{"formula": "CuHg2BS4", "sg": "No. 82", "case": "+1.5% strain applied along the [100] axis", "xc": "vdW-DF3-opt1", "energy relative to the unstrained cell [meV/atom]": 0.652, "uniaxial stress, positive in tension [GPa]": 0.792}
{"formula": "HfSe2", "sg": "No. 166", "case": "pressure: 1 GPa", "xc": "HSE06+D3(BJ)", "theoretical smallest direct gap [eV]": 2.177, "measured": "HfSe2 (1T, P-3m1) at ambient pressure: smallest direct gap 2.02 eV (reflectivity)"}
{"formula": "ZrNbSi2Sb2", "sg": "No. 99", "xc": "PET-OMat-S (machine-learned potential)", "remark": "without LO-TO splitting", "highest zone-center phonon frequency [cm-1]": 313}
{"formula": "BaPt2Zn3", "sg": "No. 191", "xc": "HSE06 hybrid DFT", "density of states within about 0.2 eV of the Fermi level [states/eV per atom]": 0.331}
{"formula": "Gd3ScS", "sg": "No. 221", "xc": "MACE-MPA-0 (machine-learned potential)", "lowest optical phonon at the zone centre (negative if imaginary) [cm⁻¹]": 39.16}
{"formula": "ZnIn2GeN4", "sg": "No. 121", "xc": "PET-OMAD-S+D3(BJ) (machine-learned potential)", "volume [Å³/atom]": 13.1}
{"formula": "ScGa2", "sg": "No. 191", "xc": "PET-MAD-S 1.6 (machine-learned potential)", "volume [Å³/atom]": 17.5, "measured": "ScGa2 (Imma): volume 18.06 Å³/atom (diffraction)"}
{"formula": "LiBeP", "sg": "No. 194", "xc": "DFT (PBEsol)", "remark": "doubtful", "lattice thermal conductivity along the c axis at 300 K [W/(m K)]": 2.040}
{"formula": "CrB4", "sg": "Immm", "xc": "AM05", "volume [Å³/atom]": 7.3, "measured": "volume 7.48 Å³/atom (293 K, diffraction)"}
{"formula": "MoPt2Au", "sg": "No. 123", "case": "cell parameters taken from MoPt2Cu", "xc": "DFT (PBEsol)", "lowest optical phonon at the zone centre (negative if imaginary) [cm⁻¹]": 107.2}
{"formula": "ordered Hg0.25Zn0.75S0.25Te0.75", "sg": "No. 156", "case": "+1.6% isotropic strain within the (10-10) plane", "xc": "PBEsol+U", "energy relative to the unstrained cell [meV/atom]": 3.403, "mean in-plane stress, positive in tension [GPa]": 1.334}
{"formula": "Li2BaS2", "sg": "P-3m1", "xc": "DFT (PBEsol)", "remark": "without LO-TO splitting", "highest zone-center phonon frequency [cm-1]": 393}
{"formula": "La2CuZnSi2", "sg": "No. 187", "xc": "OFR2", "density of states within about 0.2 eV of the Fermi level [states/eV per atom]": 0.792}
{"formula": "PbHg2MgS4", "sg": "No. 82", "xc": "r2SCAN meta-GGA", "volume [Å³/atom]": 27.2}
{"formula": "layered hexagonal MgMoN2", "case": "+2% isotropic strain within the (0001) plane", "xc": "DFT (PBEsol)", "volume [Å³/atom]": 9.9, "measured": "unstrained MgMoN2 (P63/mmc): volume 9.68 Å³/atom (298 K, diffraction)"}
{"formula": "Ba2IrZnN", "sg": "No. 123", "xc": "MACE-MPA-0 (machine-learned potential)", "lowest optical phonon at the zone centre (negative if imaginary) [cm⁻¹]": 18.89}